DFT results

With r2SCAN meta-GGA, we obtain for scheelite-type KTcO4 (under 9 GPa pressure) (remark: without LO-TO splitting) a highest phonon wavenumber at q = 0 (without LO–TO splitting) of 978 1/cm.

Calculations on LiNbO3 (C2/m) (under uniaxial strain of +1.6% in the [010] direction) with LAK (remark: doubtful) yield an effective mass of electrons of 3.66 m₀.

Calculations on Cr2SiO4 (Fddd) (under uniaxial strain of -3% in the [001] direction) with DFT (PBE) yield a lattice parameter a of 5.813 angstrom, a unit-cell parameter b of 10.20 angstrom, a cell length c of 10.74 angstrom, a ρ_calc of 4.089 g/cm³, a mean distance to the closest neighbouring atom of 1.738 angstrom and a minimum first-shell distance around Si of 1.646 angstrom. In the lab, Cr2SiO4 (Fddd) shows a = 5.701, b = 9.585, c = 11.165 Å (diffraction, on the paper's own axes).

With r2SCAN meta-GGA, we obtain for InGaAl2AsSb3 (Pm) (+2% uniaxial strain along [010]) a computed band gap of 0.45 eV.

With rev-vdW-DF2, we obtain for BN (P-6m2) (remark: without LO-TO splitting) a highest phonon wavenumber at q = 0 (without LO–TO splitting) of 1345 1/cm. Measurements on BN (hexagonal, AA' stacking, P63/mmc) find a highest zone-centre phonon of 1366 cm⁻¹ (Raman spectroscopy).

Calculations on FeB-type TiSi (under uniaxial strain of +3% in the [010] direction) with MACE-MPA-0 (machine-learned potential) yield an E(ε) − E(0) of 7.369 meV per atom and a longitudinal stress in uniaxial tension (+) or compression (−) of 5.292 GPa.

With SCAN, we obtain for zinc-blende SiGe (biaxial ε∥ = +3.6%, (110) plane) an E(ε) − E(0) of 32.46 meV per atom and an avg. in-plane stress (+ = tension) of 6.447 GPa.

With HSE06@PBE, we obtain for SrCa3Zn2N4 (Amm2) (biaxial ε∥ = +0.75%, (001) plane) a computed Eg^dir of 1.846 eV.